Calculated properties

Compound	Case	Theory	Remark	Calculated band gap [eV]	lab value
K2NiF4-type Ba<sub>2</sub>PbO<sub>4</sub>	(001) face, 13.3 Å thick	HSE06@PBE	doubtful: the step to a band edge, which was taken from another method's bands, may not hold here	2.73	bulk Ba2PbO4 (tetragonal, I4/mmm): band gap = 1.7 eV (powder)